First-principles data

At the PET-MAD-S 1.6+D3(BJ) (machine-learned potential) level, ordered Hf0.75Zr0.25S1.25Se0.75 (space group Pm) shows an atomic volume of 23.5 A^3/atom. According to GGA-PBEsol, FeB(001) surface (space group Pnma) (t_film = 7.9 Å) has a mean distance to the closest neighbouring atom of 1.905 Å, a geometric slab thickness excluding atomic radii of 6.919 Å and a closest atom–atom distance of 1.680 Å. According to GGA-PBEsol, SnHfO4(010) surface (space group Cmmm) (t_film = 10.4 Å) has an ionisation energy of 6.88 eV. At the GGA-PBEsol level, gold-site zinc (site 2 of 3) in Sn6CuAu5 (space group P-3m1) (6.67% Zn doping) shows a density of states N(E) averaged over approximately EF ± 0.4 eV of 0.330 states/eV per atom. According to GGA-PBEsol, Ga2B2N2SbAs (space group Pm) has a ΔEf of -0.12 eV/atom. According to PBE+D3(BJ), cubic GaAs(110) surface (t_film = 14.2 Å) has a calculated VBM–CBM gap of 0.73 eV. Measurements on bulk GaAs (F-43m) find a band gap of 1.42 eV (300 K). At the GGA-PBEsol level, a neutral vacancy on the carbon sublattice (next to 5 Ta and 1 Zr) in Ta4ZrC5 (space group C2/m) (30 atoms/cell) shows a density of states N(E) averaged over approximately EF ± 0.4 eV of 0.308 states/eV per atom. At the GGA-PBEsol level, MnFeTe2 (space group P-3m1) shows an atomic volume of 18.7 A^3/atom. According to GGA-PBEsol, a neutral vacancy on the silicon sublattice in a sheet of Pb3SiC2 (24 atoms/cell) has a thickness excluding van der Waals radii of 8.891 Å, a mean radial displacement of the defect's first coordination shell (positive outward) of 0.115 Å and a max. displacement of host atoms of 2.053 Å. According to GGA-PBE, ordered NiGe0.5Si0.5(001) surface (space group P2_1) (t_film = 9.4 Å) has a surface energy σ of 0.70 J/m2. According to PBE+D3(BJ), a 2D sheet of tetradymite-type Bi2Se2Te (1 ML) has a hole effective mass (harmonic mean over directions) of 0.710 m_0. According to SevenNet-l3i5 (machine-learned potential), Al3Ni (space group R-3m) has an atomic volume of 14.4 A^3/atom. At the LDA level, a neutral manganese-on-chromium antisite in Cr2MnO4 (space group I4_1md) (28 atoms/cell) shows a net spin magnetization integrated over the cell of 1 Bohr magnetons and a maximum spin magnetic moment on a single atom of 4.246 Bohr magnetons. At the GGA-PBEsol level, the (110) surface of Li3Cl2I (space group I4/mmm) (8.2 Å film) shows an ionisation energy of 6.45 eV. According to r2SCAN+rVV10, a neutral vacancy on the fluorine sublattice (site 1 of 3) in ordered Rb0.5K0.5AlF4 (space group Cmmm) (24 atoms/cell) has a net spin magnetization integrated over the cell of 1 Bohr magnetons and a maximum spin magnetic moment on a single atom of 0.051 Bohr magnetons. At the LDA level, ordered PtGe0.5Si0.5(100) surface (space group Pmma) (t_film = 7.5 Å) shows a calculated VBM–CBM gap of 0.00 eV. According to PBE+D3(BJ), a neutral vacancy on the bismuth sublattice (site 2 of 5) in Bi5SbTe6 (space group P3m1) (36 atoms/cell) (remark: doubtful) has a net spin magnetization integrated over the cell of 0.905 Bohr magnetons. At the LAK level, SnHfO3 (space group R-3) (remark: doubtful: it includes the strain energy of another functional's geometry) shows a ΔEf of -2.87 eV/atom. According to GGA-PBEsol, a neutral ruthenium-on-copper antisite in AlCuRu (space group Fmmm) (24 atoms/cell) has a density of states N(E) averaged over approximately EF ± 0.4 eV of 0.616 states/eV per atom. At the PBE+D3 level, GaS (space group R3m) shows an atomic volume of 22.1 A^3/atom. Experimentally, GaS (P63/mmc) has a volume of 21.57 Å³/atom (diffraction). According to HSE06@PBE, 2H-SiC(11-20) surface (space group P6_3mc) (film thickness: 7.7 Å, termination: H) has an electron affinity (EA) of 1.74 eV. At the GGA-PBE level, Al2NP(11-20) surface (space group R3m) (t_film = 7.0 Å) shows a mean distance to the closest neighbouring atom of 1.984 Å, a geometric slab thickness excluding atomic radii of 6.353 Å and a closest atom–atom distance of 1.833 Å. According to LDA, ordered CGe0.5Si2.5 (space group Cm) has a calculated VBM–CBM gap of 0.00 eV. At the GGA-PBE level, Al3AgNa2O6 (space group C2/m) shows an atomic volume of 10.2 A^3/atom.